Computed values

r2SCAN predicts that Pd2GeP in Pmc21, orthorhombic has a volume of 15.8 Å^3/atom. r2SCAN+rVV10 predicts that GeS in Pmmn has a volume of 23.8 Å^3/atom. As measured, GeS (Pnma) has a volume of 20.48 Å³/atom (diffraction). r2SCAN predicts that Au3IrZr2 in Amm2, orthorhombic has a volume of 18.2 Å^3/atom. r2SCAN predicts that Hf3RbN4 in R-3m, rhombohedral has a volume of 13.7 Å^3/atom. r2SCAN gives MgZrF6 in Fm-3m a volume of 15.9 Å^3/atom. r2SCAN+rVV10 predicts that Al2InSb3 in P3m1, trigonal has a volume of 30.9 Å^3/atom. r2SCAN+rVV10 predicts that SnSr3Se3S in R3m, rhombohedral has a volume of 29.2 Å^3/atom. r2SCAN gives Ru4Ta4HfMg5Na2 in I4mm, tetragonal a volume of 19.9 Å^3/atom. r2SCAN+rVV10 gives MgSb2Te2 in P-3m1, trigonal a volume of 29.8 Å^3/atom. r2SCAN gives Nb2TiSr2TlRbO10 in Cc, monoclinic a volume of 14.3 Å^3/atom. r2SCAN gives Sr7BeTa32O88 in P1 a volume of 13.1 Å^3/atom. r2SCAN gives ZrGeO3 in C2/c, monoclinic a volume of 14.2 Å^3/atom. HSE06 predicts that corundum-type In2O3 in R-3c, rhombohedral has a volume of 12.7 Å^3/atom. In experiments on it, the volume is 12.61 Å³/atom (diffraction). r2SCAN+rVV10 predicts that Mo3Hg2I7Br in P-1, triclinic has a volume of 33.5 Å^3/atom. r2SCAN+rVV10 predicts that SnCa2O2 in P4/nmm, tetragonal has a volume of 16.9 Å^3/atom. r2SCAN gives Mg2As2O7 in C2/c a volume of 12.2 Å^3/atom. Experimentally, Mg2As2O7 (C2/m) has a volume of 11.77 Å³/atom (diffraction).